DFT results

TaRhAu (I4mm) was studied in MACE-MPA-0 (machine-learned potential) (remark: without LO-TO splitting), where its ω_max(Γ) equals 183 cm⁻¹. Within r²SCAN+D3(BJ), Ba2Ag2ZnO2S2 (I4/mmm) (remark: without LO-TO splitting) is found to have an ω_max(Γ) of 418 cm⁻¹. Mn2Au3Al (P4mm) was studied in PET-OMat-S (machine-learned potential) (remark: without LO-TO splitting), where its ω_max(Γ) equals 254 cm⁻¹. GePBr (P6_3mc) (P = 1 GPa) was studied in CHGNet 0.3.0+D3(BJ) (machine-learned potential) (remark: without LO-TO splitting), where its ω_max(Γ) equals 268 cm⁻¹. Within PET-OMat-S (machine-learned potential), intermetallic Ti4Ru2NiAl9 (P4mm) (remark: without LO-TO splitting) is found to have an ω_max(Γ) of 385 cm⁻¹. Within PET-MAD-S 1.6 (machine-learned potential), Ca4HgTe4S (Immm) (remark: without LO-TO splitting) is found to have an ω_max(Γ) of 244 cm⁻¹. Within PET-MAD-S 1.6 (machine-learned potential), C3H9Br2IS (C2/c) (remark: without LO-TO splitting) is found to have an ω_max(Γ) of 3139 cm⁻¹. Within GGA-PBEsol, rhombohedral KNbO3 (R3m) (remark: without LO-TO splitting) is found to have an ω_max(Γ) of 568 cm⁻¹. Experimentally, KNbO3 (R3m) has a highest zone-centre phonon of 600 cm⁻¹ (A1(TO) frequency). CsRbBr2F4 (R-3m) was studied in DFT-LDA (remark: doubtful: it relaxed to a cell whose proportions differ from the given one's by over 8%; without LO-TO splitting), where its ω_max(Γ) equals 474 cm⁻¹. francium zirconium titanium telluride (Fr8ZrTiTe8) (Amm2) was studied in PET-MAD-S 1.6 (machine-learned potential) (remark: without LO-TO splitting), where its ω_max(Γ) equals 275 cm⁻¹. Within MACE-MPA-0 (machine-learned potential), Bi2SbS2 (C2/m) (remark: without LO-TO splitting) is found to have an ω_max(Γ) of 255 cm⁻¹. Ba4WSnO8 (P4/mmm) was studied in MACE-MPA-0 (machine-learned potential) (remark: without LO-TO splitting), where its ω_max(Γ) equals 558 cm⁻¹. cesium sodium arsenide (CsNa2As) (Pmmn) was studied in AM05 (remark: without LO-TO splitting), where its ω_max(Γ) equals 212 cm⁻¹. intermetallic MnIrCoAl (P4/nmm) was studied in PET-OMat-S (machine-learned potential) (remark: without LO-TO splitting), where its ω_max(Γ) equals 354 cm⁻¹. Within MACE-MPA-0 (machine-learned potential), zirconium aluminum carbide (Zr2Al2C3) (C2/m) (remark: without LO-TO splitting) is found to have an ω_max(Γ) of 693 cm⁻¹. gold germanide (Au3Ge) (I4/mmm) was studied in PET-OMat-S (machine-learned potential) (remark: without LO-TO splitting), where its ω_max(Γ) equals 121 cm⁻¹.